compound & space group & system & functional & remark & result & measured \\
\hline
PbAs₂Se₂Te₂ & No. 166 & cell parameters taken from PbAs₂S₂Te₂ & LDA & doubtful: the gap is so narrow that the bands may be crossed or inverted & calculated band gap 0.1 eV & - \\
LiF & No. 225 & - & PBEsol & - & formation energy -3.0 eV per atom & formation enthalpy -616.9 kJ/mol (298 K, NIST-JANAF thermochemical tables) \\
hexagonal WC & No. 187 & under biaxial strain of -2% in the (0001) plane & PBE & - & volume 10 Å³ per atom & unstrained WC (P-6m2): volume 10.32 Å³/atom (diffraction) \\
ordered Sn₀.₅Ge₀.₂₅Si₀.₂₅ & No. 160 & -3% [0001] uniaxial strain & PBE & - & density of states within about 0.2 eV of the Fermi level 0.169 states/eV per atom & - \\